Simulation summary

1. Cs2TaOI5 in I4mm: PBEsol (remark: doubtful) mean electronic relative permittivity 4.408, long-wavelength refractive index (mean over directions) 2.099
2. Ti4RuFe3 in I4/mmm, (001)-plane biaxial strain: -1.5%: PBEsol density of states within about 0.4 eV of the Fermi level 0.470 states/eV per atom, energy relative to the unstrained cell 9.194 meV/atom, mean in-plane stress, positive in tension -7.213 GPa
3. α-WCl6: rev-vdW-DF2 volume 25 Å³ per atom [expt.: volume 25.50 Å³/atom (diffraction)]
4. Ca3Fe2O6 in R-3c: PBEsol density of states within about 0.4 eV of the Fermi level 0.373 states/eV per atom, spin polarisation near the Fermi level -82.09 %, largest spin moment on one atom 3.730 μB
5. Zr2V2C3N in R-3m: HSE06 density of states within about 0.2 eV of the Fermi level 0.255 states/eV per atom
6. La3Co2Zn2 in C2/m: PET-OMat-S (machine-learned potential) (remark: without LO-TO splitting) top optical phonon 184 cm⁻¹
7. MgLa2Co2 in Cmmm, -1.2% uniaxial strain along [001]: PBEsol volume 23 Å³ per atom
8. TiFeO3 in R-3c: PBEsol+DMFT (remark: not the ground state) calculated band gap 1.2 eV